First-principles data

At the PET-OMat-S+D3(BJ) (machine-learned potential) level, In₂Al₅Sb₇ in I-4m2, tetragonal shows a volume of 30.7 Å³ per atom.
According to TM, KF₂H in P6₃/mmc, hexagonal has a volume of 16.8 Å³ per atom. Experiment gives KF2H (I4/mcm) a volume of 13.68 Å³/atom (diffraction).